HSE run on AgInSTe in No. 9, (010) surface plane, t_film = 4.3 Å finished: computed smallest direct gap = 2.665 eV
HSE run on InN₄ScY₂ in No. 25, (100) surface plane, t_film = 11.9 Å finished: computed smallest direct gap = 2.285 eV
GW (G₀W₀@r2SCAN) run on BiGeTe₃ in No. 162, 2D slab, 2 layers thick finished: computed smallest direct gap = 1.708 eV
HSE03 run on BrCaI₂K in No. 11, (010) surface plane, t_film = 4.6 Å finished: computed smallest direct gap = 4.891 eV
HSE run on potassium fluoride (KF) in No. 221, (110) surface plane, t_film = 13.5 Å finished: computed smallest direct gap = 6.266 eV; vs observed: bulk KF (rocksalt, Fm-3m): band gap = 10.7 eV
HSE06+D3 run on Hf3TiS2Se6 in C2, sheet, 1 layer finished: computed smallest direct gap = 0.986 eV
r2SCAN+D3(BJ) run on titanium dichloride (TiCl₂) in No. 42, 2D slab, 3 layers thick finished: computed smallest direct gap = 1.166 eV
BEEF-vdW run on Pb₃Se₄Sn in No. 139, (100) surface plane, t_film = 15.2 Å finished: computed smallest direct gap = 0.438 eV
r2SCAN+rVV10 run on CaClSTl in No. 160, 2D slab, 2 layers thick finished: computed smallest direct gap = 1.690 eV
HSE run on Cd₂Pb₂Se₅Sn in No. 166, (112̄0) surface plane, t_film = 8.4 Å finished: computed smallest direct gap = 1.481 eV
vdW-DF3-opt1 run on HgS₃Zn₂ in No. 4, (110) surface plane, t_film = 11.4 Å finished: computed smallest direct gap = 1.465 eV
rSCAN run on F₈Zn₂Zr in No. 12 finished: computed smallest direct gap = 5.635 eV
HISS+SOC run on Pb₆STe₅ in No. 164, (101̄0) surface plane, t_film = 11.7 Å finished: computed smallest direct gap = 0.591 eV
vdW-DF run on In7GaSe8 in R3m finished: computed smallest direct gap = 0.165 eV
GGA-PBEsol run on BaZrO3 in R-3c, (10-10) surface, 3.4 Å film finished: computed smallest direct gap = 3.750 eV; vs observed: bulk BaZrO3 (cubic perovskite, Pm-3m): smallest direct gap = 4.86 eV (UV-visible transmittance)
rev-vdW-DF2 run on Ga₃InSSe₃ in No. 6, 2D slab, 2 layers thick finished: computed smallest direct gap = 1.321 eV